Q: What does HSE03 give for a sheet of Mo2 S3 Se1 (under an in-plane biaxial strain of +1.6%)?
A: The calculated band gap is 1.93 eV.

Task: estimate the HSE06@PBE result for Cd4 S1 Se5 Zn2 (space group P3m1) (ε_biax = -1.5% in the (0001) plane).
Answer: calculated band gap 1.45 eV

Q: What does r2SCAN0 give for magnesium cadmium selenide (MgCdSe2) (space group P3m1)?
A: The calculated band gap is 3.35 eV.

Task: estimate the DFT-LDA result for C54-TiSi2 (uniaxial strain ∥ [100]: -2.4%).
Answer: calculated band gap 0.00 eV
As measured, unstrained TiSi2 (Fddd) has a band gap of 0 eV (a metal, no gap).